[PBEsol] TaMo2WAs6 (Cm), +3% uniaxial strain along [010]: density of states within about 0.2 eV of the Fermi level = 0.411 states/eV per atom, energy relative to the unstrained cell = 5.861 meV/atom, uniaxial stress, positive in tension = 4.049 GPa
[PBE] Ni5CuSe6 (R-3): calculated band gap = 0.0 eV
[PBE] GaInPAs (P3m1, No. 156): lattice constant a = 4.124 Å, lattice constant c = 20.49 Å, density = 4.794 g/cm³, mean distance to the nearest neighbour = 2.497 Å
[PBE] scandium aluminum gallium oxide Sc2AlGaO6 (R3, No. 146), +2.4% biaxial strain in the (0001) plane: volume = 11 Å³ per atom
[PET-OMat-S (machine-learned potential)] tantalum vanadium oxide TaVO4 (P2_1/c, No. 14): shear modulus (Hill average) = 98.92 GPa, Young's modulus (Hill average) = 255.7 GPa, Poisson's ratio (Hill average) = 0.292, longitudinal speed of sound in a polycrystal = 6.905 km/s, transverse speed of sound in a polycrystal = 3.740 km/s, elastic Debye temperature = 549.2 K
[PBEsol] L21 InAg2Sc (remark: without LO-TO splitting): top optical phonon = 201 cm⁻¹
[PBEsol] Sn3CaSe2S2 (P4/mmm, No. 123), -1% biaxial strain in the (001) plane: strain normal to the (001) plane = 0.241 %
[SevenNet-0 (machine-learned potential)] Ti2PbSiO8 (P3m1, No. 156): volume = 25 Å³ per atom
[PBEsol] AlGaAsSb (P3m1, No. 156), at 1.5 GPa: volume = 25 Å³ per atom
[PBEsol] calcium titanium sulfide CaTi2S4 (P2/m, No. 10): volume = 19 Å³ per atom
[PBEsol] Zn3CdSSe3 (R3m, No. 160): volume = 23 Å³ per atom
[PBE] Bi2BrICl4, sheet, +0.5% biaxial strain in its plane (remark: doubtful): ionization potential = 7.3 eV
[PBEsol] hafnium zirconium nitride HfZrN2 (P4/mmm, No. 123): density of states within about 0.2 eV of the Fermi level = 0.318 states/eV per atom, mean Fermi velocity = 9.892 10⁵ m/s
[GLLB-SC] orthorhombic SnSe (Pnma, No. 62), -1.6% biaxial strain in the (100) plane: calculated band gap = 0.9 eV [lab value: unstrained SnSe (orthorhombic (GeS-type, Pnma)): band gap = 0.89 eV (single crystal, 300 K, optical absorption)]
[MACE-MPA-0 (machine-learned potential)] lanthanum gallium aluminum chloride La3Ga2Al2Cl (Cm, No. 8): bulk modulus = 56 GPa
[SevenNet-l3i5 (machine-learned potential)] tin germanide SnGe (P6_3mc, No. 186): volume = 29 Å³ per atom